formula & space group & case & theory & remark & result & measured \\
\hline
Mg₂HgSe₃ & Cc & (010)-oriented surface, t_film = 6.4 Å & HSE06 hybrid DFT & - & electron affinity 3.7 eV & - \\
CaCu₂Al₂ & I4/mmm & gallium on the aluminum site, 1 out of 10 & DFT (PBEsol) & - & density of states within about 0.4 eV of the Fermi level 0.489 states/eV per atom & - \\
Ti₂Ru₃IrAl₂ & P4/mmm & neutral antisite ruthenium on the titanium sublattice, 32 atoms per supercell & r2SCAN meta-GGA & - & mean outward shift of the defect site's first shell of neighbours 0.004 Å; largest shift of a host atom 0.046 Å & - \\
RhAg2F8 & C2/m & - & DFT (PBEsol) & - & lowest optical phonon at the zone centre (negative if imaginary) 23.68 cm⁻¹ & - \\
Ba₂Co₃O₅ & Immm & - & PET-OMat-S (machine-learned potential) & - & volume 15 Å³/atom & - \\
InAl₄As₄Sb & R3m & (11-20)-oriented surface, t_film = 4.1 Å & HISS & - & ionization energy 6.2 eV & - \\
GaS & R-3m & - & PBE0 & - & calculated widest gap near the Fermi level 3.116 eV; calculated gap between filled and empty levels 3.116 eV & GaS (3-layer polytype, R-3m): band gap 2.55 eV (film, room-temperature photoluminescence) \\
MnS₂O₆F₂ & P-3 & - & optPBE-vdW & - & largest spin moment on one atom 4.537 μB & - \\
Mg₂Pd₂Ga₃ & C2/m & - & r2SCAN+SOC & - & density of states within about 0.2 eV of the Fermi level 0.252 states/eV per atom & - \\
Al₂C & P6₃/mmc & lead on the aluminum site, 1 out of 36 & r2SCAN meta-GGA & - & substitution energy 3.1 eV & - \\
HgIn₄As₄Se & R3m & (11-20)-oriented surface, t_film = 4.3 Å & AM05 & - & ionization energy 5.2 eV & - \\
Ca₃PtAl₃Sn₂ & P-62m & (10-10)-oriented surface, t_film = 6.3 Å & HSE06 hybrid DFT & - & calculated band gap 0.0 eV & - \\
Sc₂MnS₄ & I4₁/amd & indium on the scandium site, 1 out of 8 & DFT-LDA & not the ground state & net spin moment of the cell 20 μB; largest spin moment on one atom 4.323 μB & - \\
Y2SSe2 & Immm & - & PET-OMat-S (machine-learned potential) & - & shear modulus (Hill average) 23.34 GPa; Young's modulus (Hill average) 59.45 GPa; Poisson's ratio (Hill average) 0.274; longitudinal speed of sound in a polycrystal 4.154 km/s; transverse speed of sound in a polycrystal 2.319 km/s; elastic Debye temperature 252.7 K & - \\
CoPtGe2 & P21/m & Ru substituting for Co, 1 in 8 & r2SCAN+rVV10 & - & substitution energy -0.1 eV & - \\
Pd7SnGe2 & I4/mmm & (100) surface, 8.0 Å film & rev-vdW-DF2 & - & density of states within about 0.2 eV of the Fermi level 0.450 states/eV per atom & - \\
Y₄Au₃Al & Pmm2 & zinc on the gold site (site 1 of 3), 1 out of 12 & HSE06 hybrid DFT & - & density of states within about 0.4 eV of the Fermi level 0.660 states/eV per atom & - \\
TiTaMo₂ & P4/mmm & - & r2SCAN meta-GGA & - & lattice constant a 4.514 Å; lattice constant c 3.180 Å & - \\
CaNiF₆ & R-3 & chlorine on the fluorine site, 1 out of 24 & WC & doubtful: it includes the strain energy of another functional's geometry & substitution energy 1.7 eV & - \\
Na₂HgF₄ & C2/m & (001)-oriented surface, t_film = 5.1 Å & HSE06 hybrid DFT & - & ionization energy 7.8 eV & - \\
CaPtAl & Pbcm & (010)-oriented surface, t_film = 3.8 Å & MACE-MPA-0 (machine-learned potential) & - & surface energy 1.2 J/m2 & - \\
Y6NiI10 & P-1 & Ti substituting for Y (site 1 of 3), 1 in 12 & r2SCAN meta-GGA & - & lattice constant a 7.616 Å; lattice constant b 9.611 Å; lattice constant c 9.606 Å; mean distance from the doped site to its nearest neighbour 2.363 Å; change in volume per atom -0.901 % & - \\
ScO₂ & C2/m & selenium on the oxygen site (next to 4 Sc), 1 out of 16 & HSE06 hybrid DFT & - & substitution energy 6.4 eV & - \\
Fe₂Pd₆Cu & Fmmm & - & HSE06 hybrid DFT & - & net magnetic moment 1.0 μB/atom & - \\
Y₆Zn₅Sn & Immm & neutral missing yttrium atom (next to 2 Sn, 6 Y and 6 Zn), 24 atoms per supercell & DFT-LDA & - & density of states within about 0.4 eV of the Fermi level 0.833 states/eV per atom & - \\
Ba₂MnZn₂As₂O₂ & I4/mmm & neutral missing zinc atom, 36 atoms per supercell & DFT (PBEsol) & - & density of states within about 0.4 eV of the Fermi level 0.146 states/eV per atom; spin polarisation near the Fermi level 43.62 %; net spin moment of the cell 18.4 μB; largest spin moment on one atom 3.816 μB & - \\
SrTiSi₂O₇ & Cmcm & antimony on the silicon site, 1 out of 8 & r2SCAN-L & - & net spin moment of the cell 1 μB; largest spin moment on one atom 0.274 μB & - \\
MoAlN₂ & P3m1 & (11-20)-oriented surface, t_film = 9.0 Å & r2SCAN meta-GGA & - & mean distance to the nearest neighbour 1.885 Å; distance between the film's outermost nuclei 7.648 Å; shortest distance between two atoms 1.809 Å & - \\
AlB2-type TaB2 & P6/mmm & - & MS2 & - & volume 9 Å³/atom & volume 8.81 Å³/atom (diffraction) \\
WIr₂Co & Amm2 & - & DFT (PBEsol) & - & lattice constant a 4.265 Å; lattice constant b 5.417 Å; lattice constant c 9.294 Å & - \\
ScIrGa & P-62m & (10-10)-oriented surface, t_film = 6.1 Å & TASK & doubtful & work function 3.1 eV & - \\
TiV3In2C2 & P3m1 & Ta substituting for Ti, 1 in 4 & mBEEF & doubtful: it includes the strain energy of another functional's geometry & substitution energy 0.7 eV & - \\